Within r2SCAN, IrCu [Pm-3m] (remark: doubtful: it includes the strain energy of another functional's geometry) is found to have an E − E(CuPt-type) of 194.1 meV atom⁻¹.
HgF2 [Fm-3m] was studied in r2SCAN+D4, where its atomic volume equals 14.1 Å^3/atom. Measurements on HgF2 (Fm-3m) find a volume of 14.17 Å³/atom (diffraction).
ordered CsTa0.5Nb0.5O3 [P4/mmm, No. 123] was studied in AM05, where its electron effective mass equals 0.40 m_0.
TiPbO3 [Amm2, No. 38] was studied in PBE0, where its theoretical minimum direct band gap equals 4.567 eV.